Computed values

At the PBEsol level, the yttrium indium sulfide Y₃InS₆ [Cmc2₁] (-0.75% uniaxial strain along [100]) shows a volume of 22.7 Å³/atom.
According to r²SCAN, La2Fe2CoPtB4 [C222] (-0.75% uniaxial strain along [001]) has a volume of 14.0 Å³/atom.
At the HISS+SOC level, the rubidium copper silver selenide RbCuAg₂Se₂ [C2/m] shows a volume of 31.5 Å³/atom.
At the MACE-MPA-0 (machine-learned potential) level, the Mg-Ir-Pt-In compound Mg₄IrPtIn₂ [P6̄m2] shows a volume of 20.0 Å³/atom.
At the vdW-DF-C09 level, MgCd₄STe₄ [I4̄m2] shows a volume of 32.3 Å³/atom.
According to vdW-DF3-opt1, C5H5N3O [P-1] (at 2 GPa) has a volume of 8.2 Å³/atom. Experiment gives C5H5N3O (P-1) at ambient pressure a volume of 9.55 Å³/atom (10 K, diffraction).
At the HSE06 level, MgCdZnHgS₄ [I4̄] shows a volume of 23.4 Å³/atom.
At the PET-MAD-S 1.6 (machine-learned potential) level, Hg₃PbS₂Se₂ [Cmm2] shows a volume of 28.3 Å³/atom.
According to PBEsol, the calcium lead telluride CaPb₂Te₃ [C2/c] has a volume of 32.9 Å³/atom.
According to PET-OMat-S (machine-learned potential), the Ir-Co-Ni compound Ir₂Co₇Ni [P3m1] has a volume of 11.9 Å³/atom.
At the SevenNet-l3i5 (machine-learned potential) level, the Ti-Nb-Ru-Al compound TiNb₂Ru₄Al [R3m] (R3m order with 50% unlike pairs) shows a volume of 15.1 Å³/atom.
At the r²SCAN level, the yttrium selenide Y₈Se₃ [R3̄m] shows a volume of 29.3 Å³/atom.
According to TM, SnPb₃STe₃ [P3m1] (remark: doubtful: the cell isn't fully relaxed) has a volume of 39.2 Å³/atom.
According to PBEsol, the Ti-Fe-Co compound Ti₂FeCo₂ [Immm] (+1% uniaxial strain along [001]) has a volume of 12.8 Å³/atom.
At the MACE-MPA-0 (machine-learned potential) level, ZrAuAg [I4mm] shows a volume of 19.1 Å³/atom.
At the LDA level, CuAu-type copper indium sulfide shows a volume of 20.1 Å³/atom. Measurements on CuInS2 (I-42d) find a volume of 21.22 Å³/atom (diffraction).
According to r²SCAN, the Al-Ni-Ag compound Al₄Ni₃Ag [P4̄m2] has a volume of 13.2 Å³/atom.
At the HSE06 level, Cs₂Cd₂SbBi [P4mm] shows a volume of 38.1 Å³/atom.
According to HSE06, the magnesium cadmium zinc telluride MgCd₄Zn₃Te₈ [P3m1] has a volume of 32.7 Å³/atom.
According to PBEsol, the zinc mercury sulfide Zn₂HgS₃ [P1] has a volume of 19.0 Å³/atom.
According to PBEsol, ordered Hf₀.₅Zr₀.₅S [Pmma] has a volume of 16.8 Å³/atom.
At the GAM level, Mn4AlC2As [P-6m2] (spins ferromagnetic) (remark: doubtful: it relaxed to a cell whose proportions differ from the given one's by over 8%) shows a volume of 11.5 Å³/atom.
According to PBEsol+D3, sodium indate [R3̄m] (-2.4% uniaxial strain along [1-100]) has a volume of 12.2 Å³/atom.
According to LDA, the magnesium zinc molybdenum oxide MgZnMo₂O₈ [P2] has a volume of 10.5 Å³/atom.
At the PET-OMat-S (machine-learned potential) level, the Pt-Ni-Sn compound Pt₂NiSn [P4/mmm] shows a volume of 15.6 Å³/atom.
At the PET-OMat-S (machine-learned potential) level, In4Al3Sb2As5 [R3m] shows a volume of 28.8 Å³/atom.
According to PET-OMat-S (machine-learned potential), CuWO₃F₂ [P2₁/m] (at 16 GPa) has a volume of 11.5 Å³/atom.
At the r²SCAN level, scandium dioxide [P4₂/mnm] shows a volume of 12.6 Å³/atom.
At the r²SCAN level, the Ru-Co-Al compound RuCo₄Al₅ [Cmmm] shows a volume of 11.7 Å³/atom.
According to PBEsol, the lead cadmium tin sulfide Pb₂CdSnS₄ [P4mm] (+0.5% biaxial strain in the (001) plane) has a volume of 24.1 Å³/atom.
At the r²SCAN level, the vanadium selenide V₅Se₄ [I4/m] (+1.5% uniaxial strain along [100]) shows a volume of 16.0 Å³/atom.
At the PBEsol level, the cesium lithium yttrium iodide Cs₂LiYI₆ [Fm3̄m] (+2% uniaxial strain along [110]) shows a volume of 41.4 Å³/atom.